DFT results

mBJ predicts that AlPb₂NbO₆ (space group Pmm2) (at the lattice parameters of ScPb₂NbO₆) (remark: doubtful) has a hole mass (harmonic mean over directions) of 0.833 m_e.

mBJ gives ordered In₀.₅Ga₀.₅As₀.₅Sb₀.₅ (space group Pmm2) (+0.75% equibiaxial strain in (001)) a calculated smallest direct gap of 0.284 eV.

GGA-PBEsol gives Ba3HfTi2O9 (space group Cm) (-2.25% biaxial strain in the (001) plane, other dimensions held) an energy relative to the unstrained cell of 18.27 meV/atom and a mean in-plane stress, positive in tension of -10.33 GPa.

PBE+D3(BJ) predicts that 2H-tin(IV) sulfide (+1% uniaxial strain parallel to [11̄00]) has an energy relative to the unstrained cell of 0.755 meV/atom and a uniaxial stress, positive in tension of 1.117 GPa.

MACE-MPA-0 (machine-learned potential) gives LiNb₂O₅ (space group Cmmm) (remark: without LO-TO splitting) a highest zone-center phonon of 590 cm⁻¹.

MACE-MPA-0 (machine-learned potential) predicts that Sc₂ReO₅ (space group P4/n) (remark: doubtful: the cell is unstable against strain in DFT) has a shear modulus (Hill average) of 33.37 GPa, a Young's modulus (Hill average) of 91.77 GPa, an elastic constant C11 of 208.0 GPa, an elastic constant C12 of 86.81 GPa, an elastic constant C13 of 69.45 GPa and an elastic constant C33 of 236.6 GPa.

PET-OMat-S (machine-learned potential) predicts that HfWO₅ (space group Pm) (-1% equibiaxial strain in (010)) has an energy relative to the unstrained cell of 3.669 meV/atom and a mean in-plane stress, positive in tension of -4.194 GPa.

r²SCAN+rVV10 gives SrTiNi₂Bi₂ (space group R3m) (remark: doubtful) a density of states within about 0.2 eV of the Fermi level of 0.219 states/eV per atom.

WC gives an ultrathin sheet of HfSnS₄ an ionization energy of 6.53 eV.

rigid-ion Morse (force field) predicts that ordered Sn₀.₅Si₀.₅O₂ (space group Cmmm) (biaxially strained by +1% in the (010) plane, cell otherwise fixed) (remark: without LO-TO splitting) has a highest zone-center phonon of 915 cm⁻¹.

SevenNet-0 (machine-learned potential) predicts that cesium fluorosilicate (space group Fm3̄m) has a volume of 20.7 Å³ per atom. When Cs2SiF6 (Fm-3m) is measured, the volume is 19.52 Å³/atom (diffraction).

HSE predicts that ordered Ge₀.₂₅Si₀.₇₅ (space group P4̄m2) (-4.5% equibiaxial strain in (001)) has a calculated smallest direct gap of 1.440 eV.